crystal; symmetry; case; method; result; experiment
mercury molybdenum oxide (HgMoO₄); C2/c; -; r²SCAN; "crystal density 7.24 g cm⁻³; energy above the convex hull of competing phases -63 meV/atom; atomization energy per atom 4.49 eV atom⁻¹"; -
C49-TiSi₂; -; -; r2SCAN+rVV10; incompressibility 138 GPa; TiSi2 (Fddd): bulk modulus = 148.9 GPa (single crystal, Hill average of Nakamura's measured elastic constants)
intermetallic Ti₂VPd; P4/mmm; -; r²SCAN; average formation energy E_f for a vacancy set 2.04 eV; -
silver indium oxide (AgIn₅O₈); F4̄3m; (100) surface; r2SCAN+rVV10; surface formation energy 0.95 J/m2; -
Ca₂Si₅N₈; Cc; -; r2SCAN+rVV10, for its lowest face; γs 2.03 J/m2; -
CdC₄N₂H₄Cl₂; C2/m; -; r2SCAN+rVV10; volume per atom 12.6 Å3/atom; volume = 12.78 Å³/atom (295 K, diffraction)
hafnium niobium carbide (HfNbC₂); R3̄m; (101̄4) surface, sites: 1; RPA, on RPBE's structures; RPA adsorption energy of S -1.13 eV; -
intermetallic La₄Co₂Sn₅; C2/m; -; r²SCAN; "elastic shear modulus 36 GPa; E 91 GPa"; -
PdCu6; R-3m; -; r2SCAN-L; volume per atom 12.3 Å3/atom; -
SbO(PO4); C2/c; -; r²SCAN; E_f -1.94 eV atom⁻¹; -
Cd₂GeSiP₄; I4̄; -; DD-RSH-CAM with spin-orbit coupling; theoretical DD-RSH-CAM Eg(min. direct) − Eg(fundamental) 0.00 eV; -
calcium uranium nitride (Ca₃UN₄); I4/mmm; -; HSE06; theoretical bandgap energy 2.50 eV; -
LiBaP; P63/mmc; -; HSE06; theoretical bandgap energy 1.69 eV; -
CdI2-type TiTe₂; -; -; r2SCAN+D4; "elastic shear modulus 19 GPa; E 46 GPa"; -
intermetallic Pd₃CuZn₄; P4/mmm; (104) surface; r²SCAN; E_ads(H) from r2SCAN -0.26 eV; -
CaF2-type FeSi₂; -; -; r²SCAN; E_f -0.08 eV atom⁻¹; FeSi2 (β-lebeauite, Cmce): formation enthalpy = -19.4 kcal/mol (298 K)
yttrium aluminum germanide (YAl₂Ge₂); P3̄m1; -; r²SCAN; volume per atom 20.7 Å3/atom; volume = 20.52 Å³/atom (diffraction)
GaSeS; P2₁/c; -; rev-vdW-DF2; E_f -0.45 eV atom⁻¹; -
intermetallic ZrPdCu; P4/nmm; -; r2SCAN+rVV10; E_f -0.48 eV atom⁻¹; -
LaSbTe; P4/nmm; (001) surface; r²SCAN; work function Φ 5.43 eV; -
Ta4GaSi; P4/nbm; -; r²SCAN; volume per atom 16.4 Å3/atom; -
magnesium silicide (MgSi); P2₁/m; W at infinite dilution; r²SCAN; "dissolution energy of tungsten 1.09 eV; E_sol(W) at the solubility limit 2.03 eV; change in supercell volume due to one W atom -17.7 Å3"; -
intermetallic Co₂Al₃; I4/mmm; -; r²SCAN; "crystal density 5.42 g cm⁻³; energy above the convex hull of competing phases 19 meV/atom; atomization energy per atom 4.50 eV atom⁻¹; total DOS at the Fermi energy 0.24 per eV per atom"; -
Bi₂GeTe₄; R3̄m; -; r2SCANh; "theoretical min. direct gap 1.29 eV; crystal density 7.18 g cm⁻³; energy above the convex hull of competing phases 43 meV/atom"; band gap = 0.18 eV, density = 7.54 g/cm³ (hexagonal)